Computed values

Crystal, Space group, System, Method, Remark, Result, experiment
PbSrSn₂O₆, I4̄2m, -, PBE+D3, -, directional harmonic mean hole mass ⟨1/mh*⟩⁻¹ 1.406 mₑ, -
SrNi₄O₇, C2/c, -, PBE+U, -, magnetic moment 0.00 μ_B/atom, -
MgZn₂O₃, C2/m, biaxially strained by -1.5% in the (001) plane, DFT (PBEsol), -, theoretical smallest valence-to-conduction band gap at the same k-point 1.629 eV, "MgZn2O3 (alloy, P63mc): band gap = 3.99 eV (film, optical transmission)"
w-BN, P6₃mc, +3% biaxial (0001) strain at constant perpendicular cell length, DFT (PBE), without LO-TO splitting, highest Γ-point phonon frequency 1076 cm-1, "unstrained BN (hexagonal, AA' stacking, P63/mmc): highest zone-centre phonon = 1367 cm⁻¹ (infrared spectroscopy)"
Hf₂TiNbN₄, Pmmm, -, DFT (PBEsol), -, electronic density of states near the Fermi level (within about 0.2 eV) 0.383 states/eV per atom, -
ordered PtIn₁.₅Al₀.₅, Cmmm, biaxially strained by -1.5% in the (001) plane, DFT (PBEsol), -, maximum first-shell bond length around platinum 2.822 angstrom; ε⊥ (normal to the (001) plane) 1.662 %, -
CsI, Pm3̄m, using the TlI cell parameters, GW (G0W0@PBE), -, theoretical smallest valence-to-conduction band gap at the same k-point 5.601 eV, "CsI (B2 (CsCl type), Pm-3m): band gap = 6.4 eV (at zero pressure)"
YGaN2, P3m1, -, DFT-LDA, doubtful, directional harmonic mean hole mass ⟨1/mh*⟩⁻¹ 1.654 mₑ, -
IrBC, P6₃mc, -, DFT (PBEsol), doubtful: it includes the strain energy of another functional's geometry, formation enthalpy 0.43 eV per atom, -
Se, P3₁21, biaxially strained by +1.5% in the (0001) plane, DFT-LDA, -, directional harmonic mean hole mass ⟨1/mh*⟩⁻¹ 0.193 mₑ; strain energy 1.136 meV atom⁻¹; mean biaxial stress (tension positive) 0.604 GPa, "unstrained Se (trigonal, P3121): hole mass = 1.4 m_e (density-of-states)"
GeSiCSn, Cm, biaxially strained by +3% in the (001) plane, LAK, -, electronic density of states near the Fermi level (within about 0.2 eV) 0.037 states/eV per atom, -
Fe₃O₄, Fd3̄m, biaxially strained by -1.6% in the (110) plane, DFT (PBEsol), not the ground state, average volume per atom 9.3 Å^3/atom, unstrained Fe3O4 (Fd-3m): volume = 10.56 Å³/atom (diffraction)
GdYBr₆, -, free-standing 2D crystal, DFT-LDA, -, magnetic moment 0.88 μ_B/atom, -
YScN₂, P2/m, -, DFT (PBEsol), -, average volume per atom 12.8 Å^3/atom, -
Ti₃HfCN₃, Amm2, biaxially strained by +2.25% in the (100) plane, DFT (PBE), -, electronic density of states near the Fermi level (within about 0.2 eV) 0.380 states/eV per atom; strain energy 16.56 meV atom⁻¹; mean biaxial stress (tension positive) 11.21 GPa, -
B-α CsSnI₃, -, +0.8% [001] uniaxial strain, HSE06 hybrid DFT, -, theoretical bandgap 0.79 eV, -